At the RPBE level, wurtzite BeO (P63mc) shows a volume of 7 A^3/atom. Experimentally, BeO (P63mc) has a volume of 6.90 Å³/atom (diffraction).
According to GGA-PBE, CaF2-type NiSi$_{2}$ has a volume of 13 A^3/atom. As measured, NiSi2 (Fm-3m) has a volume of 13.17 Å³/atom (diffraction).